First-principles data

We ran r²SCAN on Hf$_{2}$CoIn in No. 225 and found that its quasi-static Q$_{LSPR}$ (−ε$_{1}$/ε$_{2}$) at 633 nm is 0.00, its reflectance R at λ = 633 nm is 55 %, its mean imaginary relative permittivity ε″ due to interband transitions in the 800–2500 nm range is 24.1, its spectrally averaged (700–1350 nm) volume-normalised absorption of a small nanosphere in water is 3.3 μm² per μm³ and its spectrally averaged (400–700 nm) volume-normalised absorption of a small nanosphere in water is 12.0 μm² per μm³. When LiBO$_{2}$ in No. 122 is calculated with r2SCAN+rVV10, the phonon thermal conductivity κ$_{ph}$ in the direction where it is highest, from the Boltzmann equation with r2SCAN at 300 K is 39.54 W/(m·K). When Zr$_{5}$In$_{4}$ in No. 193 (wavelength: 1550, thickness: 10) is calculated with PBEsol, the colour coordinate b* is -1, the metric chroma (C*) is 3, the solar-weighted absorptance of a planar surface is 44 %, the visible light transmission (VLT) at 10 nm film thickness is 27 %, the energy width of the hyperbolic regime is 0.00 eV and the reflectance difference between polarizations at 1550 nm is 5 points. We ran r²SCAN on zinc-blende CaTe and found that its E$_{f}$ is -1.6 eV/atom. Measurements on CaTe (B1, Fm-3m) find a formation enthalpy of -263.6 kJ/mol (298.15 K). When Pb$_{2}$TiO(AsO$_{4}$)$_{2}$ in No. 14 is calculated with HSE06, the magnetic moment is 0.0 μB/atom. We ran r2SCAN+rVV10 on the (31-1) surface of ErBO3 in C2/c and found that its surface energy σ is 1.2 J m⁻². We ran r²SCAN on TbCuAsH in No. 129 and found that its D$_{calc}$ is 8.41 g/cm3, its energy above the lowest-energy combination of other phases is 31 meV atom⁻¹ and its DOS(E$_{F}$) is 0.03 per eV per atom. We ran r2SCAN+U on V$_{3}$O$_{6}$(AsO$_{4}$) in No. 115 and found that its magnetic moment is 0.0 μB/atom. When K$_{3}$Ag$_{3}$As$_{2}$ in No. 166 is calculated with PBEsol, with HSE06's band energies, the product of the electron mobility and the 3/2 power of the relative DOS effective mass is 38 cm²/(V s) and the c-axis electron mobility (tetragonal, trigonal or hexagonal) is 29 cm²/(V s). We ran r²SCAN on Al$_{2}$Si$_{2}$O$_{7}$ in No. 15 and found that its K$_{0}$ is 146 GPa. When AgHgSI in No. 19 is calculated with AMSET without the carriers' screening of phonons (r2SCAN's bands fitted to HSE06's, with spin-orbit coupling), the μ$_{h}$ (AMSET, 600 K) is 0.0 cm²/(V s), the AMSET power factor S²σ at optimal hole doping at 600 K is 1.5 μW/(cm K²), the Seebeck coefficient calculated with AMSET at 600 K and a hole concentration of 10¹⁹ cm⁻³ is 575 μV K⁻¹, the ZT_max (p-type, T = 600 K, κ$_{ph}$ assumed) is 0.09, the AMSET hole mobility along the second-best axis at 600 K is 0.0 cm²/(V s) and the inverse hole lifetime due to polar phonons in the impurity-free crystal at 600 K is 1066.8 per ps. When Sc$_{3}$Sb$_{2}$Te in No. 139 is calculated with the Boltzmann equation for a metal (r2SCAN, scaled by Ziman's formula, with PBEsol's spin-orbit correction), the electron-phonon resistivity at 77 K in the Ziman approximation is 3.36 μΩ-cm. When ordered HgTe$_{0.8}$Se$_{0.2}$ in No. 82 is calculated with r2SCAN+rVV10, the calculated band gap E$_{g}$ is 0.0 eV. We ran r²SCAN on GaGeO3 in P-31m and found that its ε$_{elec}$ from r2SCAN is 3.68. We ran r²SCAN on Th$_{4}$ZnGa$_{3}$ in No. 38 and found that its calculated band gap E$_{g}$ is 0.0 eV. When AgGaTeSe in No. 9 is calculated with HSE06, the E$_{f}$ is -0.5 eV/atom. We ran r2SCAN+U on TiV$_{3}$O$_{8}$ in No. 1 and found that its mean free path at which the normalized cumulative κ$_{ph}$ reaches 0.5 at 300 K in r²SCAN+U BTE calculations is 37.8 nm and its r2SCAN+U BTE 4ph share of heat-carrying phonon scattering at T = 300 K is 3.9 %. We ran r2SCAN, with independent particles on CsAu$_{3}$Pb$_{4}$ in No. 63 and found that its film extinction coefficient at 365 nm is 2.54 and its optical constant n of the film at a wavelength of 365 nm is 1.37. We ran Boltzmann equation in r2SCAN+rVV10 on Sn$_{5}$O$_{6}$ in No. 14 and found that its wave-like tunneling fraction of the lattice thermal conductivity at 300 K from the Boltzmann transport equation with r2SCAN is 4.51 %, its lattice thermal conductivity anisotropy ratio κ$_{max}$/κ$_{min}$ at 300 K (BTE, r2SCAN) is 4.27, its lowest directional κ$_{L}$ at 300 K (r2SCAN, phonon BTE) is 1.49 W/(m·K), its average relative linewidth ⟨Γ/ω⟩ at 300 K from the r2SCAN phonon Boltzmann equation is 1.53 % and its average lattice thermal conductivity at 300 K (r2SCAN+rVV10) is 4.24 W/(m·K). When HoGaO3 in Pnma is calculated with r²SCAN (remark: 4f moments left out), the magnetic moment is 0.0 μB/atom. We ran r²SCAN on TiV$_{2}$C in No. 63 and found that its atomic volume is 12 A^3/atom. We ran r²SCAN on InOF in No. 70 and found that its atomic volume is 13 A^3/atom. Measurements on it find a volume of 12.48 Å³/atom (diffraction). We ran a fit to the RPA's screening (on r2SCAN's bands) on InSiS3 in P-31m and found that its screening wave vector is 1.26 Å⁻¹. We ran r²SCAN on WC-type NbN in P-6m2 (remark: only rough, in a semimetal) and found that its middle principal plasma frequency normalised by the highest is 1. We ran r2SCAN+rVV10 on ordered SrSe$_{0.75}$S$_{0.25}$ in No. 166 and found that its D$_{calc}$ is 4.35 g/cm3, its energy above the lowest-energy combination of other phases is 4 meV atom⁻¹ and its E$_{coh}$ per atom is 4.78 eV/atom. We ran r2SCAN+rVV10 on Te-I and found that its atomic volume is 34 A^3/atom. In the lab, it shows a volume of 33.77 Å³/atom (diffraction). When Y$_{4}$AsTe$_{3}$ in No. 65 is calculated with r²SCAN, the λ⟨ω²⟩ (r2SCAN) is 73 meV² and the α²F-weighted log-average phonon energy from r2SCAN is 12.3 meV. When LaWN$_{3}$ in No. 161 is calculated with HSE06, the calculated band gap E$_{g}$ is 1.9 eV. Measurements on it find a band gap of 1.2 eV (powder). When Mg$_{2}$Ge$_{3}$O$_{8}$ in No. 12 is calculated with derived from AMSET without the carriers' screening of phonons (r2SCAN's bands fitted to HSE06's, with spin-orbit coupling), and from the phonons' Boltzmann equation (r2SCAN), the peak n-type ZT at 900 K with the lattice thermal conductivity scaled from 300 K is 0.0301. We ran r²SCAN on ThAl$_{2}$ (331) in No. 227 and found that its surface energy σ is 1.3 J m⁻². We ran r²SCAN on Mg$_{2}$ZnSe$_{2}$S in No. 36 and found that its phonon thermal conductivity κ$_{ph}$ in the direction where it is highest, from the Boltzmann equation with r2SCAN at 300 K is 11.11 W/(m·K). When Ru3Rh in P63/mmc is calculated with r²SCAN, the atomic volume is 14 A^3/atom.